Q: What does PBE0@PBE give for Sn3GeSi2N8 (Pm) (+1.5% biaxial strain in the (100) plane)?
A: The calculated lowest direct band-gap energy E_dir is 3.188 eV.

Task: estimate the DFT-PBEsol result for pyrite-type germanium oxide.
Answer: volume per atom 8.7 Å³ per atom
In experiments on GeO2 (P42/mnm), the volume is 9.22 Å³/atom (diffraction).

Q: What does PBE0@PBE give for a two-dimensional structure of ordered GeSe0.5Te0.5 (uniaxial ΔL/L_0 = -1% along the in-plane direction orthogonal to a shortest lattice vector)?
A: The VBM depth below vacuum is 4.70 eV.

Q: What does DFT-r2SCAN give for a two-dimensional structure of ordered MoS1.5Te0.5 (ε_biax = +1.5% in plane)?
A: The hole effective mass m_h* harmonically averaged over directions is 2.658 m_0, the elastic strain energy is 6.102 meV atom⁻¹ and the mean in-plane 2D stress (positive = tensile) is 2.198 N/m.

Q: What does PBEsol+D3(BJ) give for ordered In0.5Ga0.5Se (P3m1, #156) (-1.5% uniaxial deformation along [11-20])?
A: The CBM effective mass is 0.07 m_0.

Q: What does RPBE give for zirconium(IV) sulfide (Pca21, #29) (-1.5% uniaxial deformation along [100])?
A: The hole effective mass m_h* harmonically averaged over directions is 0.439 m_0.

Task: estimate the PBE+D3(BJ) result for CsLaNF (R3m, #160) (uniaxial ε_[11-20] = +3%, ε_⊥ = 0).
Answer: elastic strain energy 6.324 meV atom⁻¹ and uniaxial normal stress (compression negative) 2.880 GPa

Q: What does revTPSS give for RuCrCN (P63mc, #186) (remark: doubtful: it includes the strain energy of another functional's geometry)?
A: The ΔH_f is 0.17 eV atom⁻¹.

Task: estimate the MACE-MPA-0 (machine-learned potential) result for ordered CoPtSi0.5Ge0.5 (P-6m2, #187).
Answer: ΔH_f -0.25 eV atom⁻¹

Task: estimate the DFT-PBE result for barium titanium oxide (P63/mmc, #194).
Answer: ΔH_f -2.94 eV atom⁻¹
Experiment gives BaTiO3 (P4mm) a formation enthalpy of -1659.8 kJ/mol (298 K).

Q: What does DFT-PBE give for PtPdSi (P-62m) (remark: without LO-TO splitting)?
A: The highest-frequency Γ mode without LO–TO splitting is 370 1/cm.

Q: What does DFT-PBEsol give for LaYIn2O6 (P3m1, #156) (P = 3 GPa)?
A: The calculated lowest direct band-gap energy E_dir is 1.773 eV.

Task: estimate the DFT (LDA) result for MgScGe2 (Amm2, #38) ((001)-plane biaxial strain: +1.6%, cell clamped out of plane).
Answer: calculated E_gap 0.00 eV

Q: What does DFT-PBEsol give for CoNi7Ge4Si4 (Pm, #6) (biaxial ε_∥ = -2%, (010) plane)?
A: The volume per atom is 12.2 Å³ per atom.

Task: estimate the DFT (LDA) result for glaserite-type K1.5Na0.5CrO4 (-1% uniaxial deformation along [0001]).
Answer: elastic strain energy 0.428 meV atom⁻¹ and uniaxial normal stress (compression negative) -0.962 GPa

Task: estimate the DFT (LDA) result for AuGaTe2 (P3m1) (+1% biaxial strain in the (0001) plane).
Answer: a-axis lattice constant 4.436 Å, c 6.999 Å, volumetric mass density 7.266 g/cc, mean distance to the closest neighbouring atom 2.646 Å, minimum distance from Te to its nearest neighbors 2.597 Å and distance from Te to its farthest first-shell neighbor 2.774 Å

Q: What does EAM (force field) give for Ta2Co (I4/mcm, #140)?
A: The volume per atom is 15.7 Å³ per atom.
Experimentally, it has a volume of 15.49 Å³/atom (diffraction).

Q: What does DFT-PBE give for WTa3O8 (Pmmm, #47) (+0.8% uniaxial deformation along [100])?
A: The volume per atom is 11.9 Å³ per atom.

Task: estimate the DFT-PBE result for B3 beryllium sulphide (-1% uniaxial deformation along [001]) (remark: without LO-TO splitting).
Answer: highest-frequency Γ mode without LO–TO splitting 560 1/cm

Task: estimate the DFT (LDA) result for La2ScAlO6 (C2/m, #12) (biaxial ε_∥ = -1.5%, (100) plane).
Answer: CBM effective mass 0.84 m_0

Task: estimate the DFT-PBEsol result for SiGeO4 (I41md) (+2% uniaxial strain along [001]).
Answer: elastic strain energy 5.183 meV atom⁻¹ and uniaxial normal stress (compression negative) 9.475 GPa

Task: estimate the WC result for ScCu2AlO4 (P-3m1, #164) (remark: doubtful).
Answer: hole effective mass m_h* harmonically averaged over directions 1.607 m_0

Task: estimate the DFT-PBE result for ordered Na0.6Li0.4F (R-3m, #166) (uniaxial ε_[0001] = +4.5%, ε_⊥ = 0).
Answer: hole effective mass m_h* harmonically averaged over directions 2.721 m_0

Task: estimate the DFT-PBE result for MgHfSi (P63/mmc).
Answer: volume per atom 17.9 Å³ per atom

Q: What does revPBE give for a sheet of PbMnCl2I2 (+1.2% biaxial strain in its plane)?
A: The magnetic moment is 0.83 μB per atom.

Q: What does PET-MAD-S 1.6+D3(BJ) (machine-learned potential) give for ordered W0.25Mo0.75S1.5Se0.5 (Pmm2, #25)?
A: The bulk modulus B is 55 GPa.

Task: estimate the DFT (LDA) result for BC2N (P2221) (+2% uniaxial strain along [001]).
Answer: volume per atom 5.8 Å³ per atom

Q: What does PBE+D3(BJ) give for NbSn3S2Se6 (P3m1, #156)?
A: The volume per atom is 23.7 Å³ per atom.

Q: What does HSE06@PBE give for InGaAl2N4 (Pm) (+1.5% uniaxial strain along [100])?
A: The calculated E_gap is 2.74 eV.

Q: What does HSE06@PBE give for tin(IV) nitride (P63/m, #176) (P = 20 GPa)?
A: The calculated E_gap is 2.02 eV.
In experiments on Sn3N4 (Fd-3m) at ambient pressure, the band gap is 1.6 eV (powder, soft X-ray absorption and emission spectroscopy).

Task: estimate the optB88-vdW result for ScCuTi2O6 (I-42m, #121).
Answer: volume per atom 10.7 Å³ per atom

Q: What does DFT-PBE give for Ta2VC3 (C2/c, #15) (shear strain of +3.38% between the [100] and [010] directions)?
A: The mean density of states in a window of roughly ±0.4 eV centred on E_F is 0.434 states/eV per atom.